r²SCAN run on monoclinic Hf4Zr3C3N4 (space group Cm, no. 8), phosphorus at the carbon position (site 2 of 3), on 1 of 9 sublattice sites finished: substitution energy E_sub = 1.4 eV
HSE run on triclinic RbCdBiBrCl5 (space group P1, no. 1) finished: computed band-gap energy = 4.9 eV
GGA-PBEsol run on Ta3V7Ge6 (space group P-62m), neutral V vacancy (8-fold site), 32-atom cell, from the pure elements finished: formation energy = 1.8 eV
HSE run on monoclinic HfZrTa2Se8 (space group Cm, no. 8), niobium at the tantalum position (site 2 of 2), on 1 of 4 sublattice sites finished: mean density of states in a window of roughly ±0.4 eV centred on E_F = 0.329 states/eV per atom
OFR2 run on tetragonal VPd2Ag (space group P4/mmm, no. 123), (110) facet, thickness t = 9.8 Å finished: mean density of states in a window of roughly ±0.2 eV centred on E_F = 0.825 states/eV per atom
GGA-PBEsol run on MgZnTe2, (110) slab, t ≈ 11 Å, outermost Te atoms replaced with Se finished: mean nearest-neighbour (NN) spacing = 2.540 Å, out-of-plane distance between the outermost atoms = 8.746 Å, nearest-neighbour separation between a substitutional atom and the host film = 2.408 Å
GGA-PBEsol run on SnGeSi4N8 (space group Pm) finished: bulk modulus B_0 = 199 GPa
r2SCAN+rVV10 run on Lu2SiO5 (space group P21/c), Mn substituting for Si, 1 in 4 finished: computed largest E_g near the Fermi energy = 1.124 eV, computed HOMO-LUMO gap = 1.124 eV; vs experimental value: undoped Lu2SiO5 (C2/c): optical gap = 6.6 eV (8 K)
GGA-PBEsol run on Rb2K2Mg4BiSb3 (space group I4mm) finished: formation energy = -0.6 eV per atom
MS-B86bl run on YSeF (space group P4/nmm), neutral F vacancy, 24-atom cell, from the pure elements (remark: doubtful: it includes the strain energy of another functional's geometry) finished: formation energy = 5.5 eV
N12 run on trigonal TiTa3W2N6 (space group P3m1, no. 156), neutral tungsten vacancy (site 1 of 2), supercell size: 48 atoms, reference: pure elements (remark: doubtful: it includes the strain energy of another functional's geometry) finished: formation energy = -1.2 eV
LAK run on tetragonal HfZr2CN2 (space group I4/mmm, no. 139), phosphorus at the carbon position, on 1 of 5 sublattice sites (remark: doubtful: it includes the strain energy of another functional's geometry) finished: substitution energy E_sub = 1.6 eV
SevenNet-0 (machine-learned potential) run on tetragonal V5CrPd2 (space group P-4m2, no. 115) finished: G_VRH = 27.42 GPa, Young's modulus E in the Hill approximation = 78.65 GPa, maximum zone-centre vibrational frequency of the computational cell = 220.4 1/cm, energy of mixing ΔE_mix (reference states: V3Pd and Cr3Pd, both in space group Pm-3n) = -30.49 meV atom⁻¹, ν_H = 0.434, longitudinal acoustic velocity (polycrystalline average) = 5.474 km s⁻¹
GGA-PBEsol run on monoclinic WTiO4 (space group P2_1, no. 4), (001) facet, thickness t = 15.2 Å finished: E_vac − E_VBM = 6.0 eV
GGA-PBEsol run on tetragonal VCrFe4Pt18 (space group I4/mmm, no. 139) (remark: not the ground state) finished: formation energy = -0.2 eV per atom
HSE run on tetragonal TiCrN (space group P4/nmm, no. 129), neutral chromium vacancy, simulation box of 24 atoms (remark: doubtful) finished: total spin moment per cell = 3.544 Bohr magnetons, maximum atom-resolved spin moment = 3.009 Bohr magnetons
TM run on rhombohedral Y8SiTe3Se3 (space group R-3m, no. 166), neutral silicon self-interstitial, simulation box of 30 atoms finished: mean density of states in a window of roughly ±0.4 eV centred on E_F = 0.423 states/eV per atom
r2SCAN+SOC run on tetragonal SrCuGaN (space group P4/nmm, no. 129), (100) facet, thickness t = 3.7 Å (remark: doubtful: it includes the strain energy of another functional's geometry) finished: surface energy γ = 0.9 J m-2
WC run on cubic BeCd3Se4 (space group P-43m, no. 215), thallium at the cadmium position, on 1 of 12 sublattice sites (remark: doubtful: the moment doesn't fit the electron count, so bands are partly filled on this k-mesh) finished: total spin moment per cell = 0.840 Bohr magnetons, maximum atom-resolved spin moment = 0.115 Bohr magnetons
HISS run on AgZnGaS3 (space group Cm), (010) surface, 3.8 Å film finished: E_vac − E_VBM = 6.9 eV
r2SCAN+rVV10 run on orthorhombic TiTaW2 (space group Imm2, no. 44), (010) facet, thickness t = 9.0 Å finished: mean density of states in a window of roughly ±0.2 eV centred on E_F = 0.954 states/eV per atom
r2SCAN0 run on kesterite Cu2ZnSnS4 finished: computed largest E_g near the Fermi energy = 2.422 eV, computed HOMO-LUMO gap = 2.422 eV
PET-MAD-S 1.6 (machine-learned potential) run on tetragonal Nb2VC2 (space group P4/mbm, no. 127) finished: elastic-constant Debye temperature T_D = 608.4 K
r²SCAN run on NbW2MoCo8 (space group P3m1), neutral Mo-on-W antisite (next to 12 Co, 1 Mo and 3 W), 36-atom cell (remark: doubtful: a missing or small moment may come from starting with too little spin, or none) finished: mean density of states in a window of roughly ±0.4 eV centred on E_F = 1.413 states/eV per atom